## HfTiNbAu (P4mm)
PBEsol results
density of states within about 0.2 eV of the Fermi level: 1.005 states/eV per atom
mean Fermi velocity: 3.627 10⁵ m/s
shear modulus (Hill average): 48.72 GPa
Young's modulus (Hill average): 132.0 GPa
elastic constant C11: 190.2 GPa
elastic constant C12: 142.1 GPa

## Zr3Al (P63/mmc)
HSE06 results
density of states within about 0.2 eV of the Fermi level: 0.467 states/eV per atom

## 4H-Ag (P63/mmc), +2% biaxial strain parallel to (0001), zero out-of-plane strain
r2SCAN-L results
density of states within about 0.2 eV of the Fermi level: 0.284 states/eV per atom
mean Fermi velocity: 13.64 10⁵ m/s
mean in-plane stress, positive in tension: 3.655 GPa

## HfZrSe3Te (P3m1), +2% biaxial strain parallel to (0001), zero out-of-plane strain
LDA+SOC results
density of states within about 0.2 eV of the Fermi level: 0.199 states/eV per atom

## NbCuNi6 (Cmmm)
WC results
density of states within about 0.2 eV of the Fermi level: 1.083 states/eV per atom

## ReIr5 (Cmmm), (001) biaxial strain, ε = +1.5%
WC results
density of states within about 0.2 eV of the Fermi level: 0.797 states/eV per atom

## Ba3LaC4 (I4/mmm)
r2SCAN results
remark: doubtful: a missing or small moment may come from starting with too little spin, or none
density of states within about 0.2 eV of the Fermi level: 0.962 states/eV per atom

## WMo (Cmmm)
SCAN+rVV10 results
density of states within about 0.2 eV of the Fermi level: 0.482 states/eV per atom
mean Fermi velocity: 8.345 10⁵ m/s

## MgYAlSn2 (P3m1), same cell size and shape as MgYAlGe2
vdW-DF3-opt1 results
density of states within about 0.2 eV of the Fermi level: 0.189 states/eV per atom

## WSeTe (P-3m1)
optB88-vdW results
density of states within about 0.2 eV of the Fermi level: 0.429 states/eV per atom

## Ta2NbRu (P4/mmm), -2.25% biaxial strain parallel to (100), zero out-of-plane strain
OFR2 results
density of states within about 0.2 eV of the Fermi level: 0.489 states/eV per atom
mean Fermi velocity: 5.727 10⁵ m/s
energy relative to the unstrained cell: 29.99 meV/atom
mean in-plane stress, positive in tension: -13.23 GPa

## Ti2CoAl3 (R-3m)
LDA results
density of states within about 0.2 eV of the Fermi level: 1.078 states/eV per atom

## Rh3Ag (Cmmm), same cell size and shape as Pd3Ag
PBEsol results
density of states within about 0.2 eV of the Fermi level: 1.865 states/eV per atom
mean Fermi velocity: 2.848 10⁵ m/s
Drude plasma energy (mean over directions): 6.174 eV
resistivity times mean free path, ρλ (mean over directions): 5.012 10⁻¹⁶ Ω m²

## LaAuZnGa2 (I-4m2), same cell size and shape as LaCuZnGa2
PBEsol+SOC results
density of states within about 0.2 eV of the Fermi level: 0.359 states/eV per atom

## MgRh2NiC (P4/mmm)
PBEsol results
density of states within about 0.2 eV of the Fermi level: 0.278 states/eV per atom

## InNiBi (F-43m), same cell size and shape as InNiSb
LDA results
density of states within about 0.2 eV of the Fermi level: 0.363 states/eV per atom
mean Fermi velocity: 8.321 10⁵ m/s
largest spin moment on one atom: 0.000 μB

## CuGa2S4 (I-4)
HSE06 results
remark: doubtful: the run may have ended in a false, metastable or unconverged electronic or spin state
density of states within about 0.2 eV of the Fermi level: 0.657 states/eV per atom

## LaZnGe (P4/nmm)
optB88-vdW results
density of states within about 0.2 eV of the Fermi level: 0.973 states/eV per atom

## ZnRuAs (P-62m)
TM results
density of states within about 0.2 eV of the Fermi level: 0.395 states/eV per atom

## Cu3Au-type Mn3Ge, (001) biaxial strain, ε = +1%
r2SCAN results
density of states within about 0.2 eV of the Fermi level: 0.638 states/eV per atom
mean Fermi velocity: 2.952 10⁵ m/s
spin polarisation near the Fermi level: -38.67 %
largest spin moment on one atom: 3.272 μB
energy relative to the unstrained cell: 1.676 meV/atom
mean in-plane stress, positive in tension: 2.006 GPa
experiment: unstrained Mn3Ge (Pm-3m): ordered moment = 0.87 μB (powder, for Mn, saturation magnetisation per Mn)

## Ru2Al3 (I4/mmm), uniaxial [100] strain of +2%
HSE06 results
density of states within about 0.2 eV of the Fermi level: 0.184 states/eV per atom
energy relative to the unstrained cell: 4.951 meV/atom
uniaxial stress, positive in tension: 5.845 GPa

## CsKSbF6 (P3m1)
HSE06 results
density of states within about 0.2 eV of the Fermi level: 0.424 states/eV per atom
shear modulus (Hill average): 3.34 GPa
Young's modulus (Hill average): 9.45 GPa
elastic constant C11: 28.29 GPa
elastic constant C12: 25.04 GPa
elastic constant C13: 12.44 GPa

## V2Ru (P-3m1)
PBEsol+SOC results
density of states within about 0.2 eV of the Fermi level: 0.592 states/eV per atom

## SrCu (R-3m), uniaxial [0001] strain of -2%
HSE06 results
density of states within about 0.2 eV of the Fermi level: 0.462 states/eV per atom
mean Fermi velocity: 6.093 10⁵ m/s
energy relative to the unstrained cell: 1.199 meV/atom
uniaxial stress, positive in tension: -0.649 GPa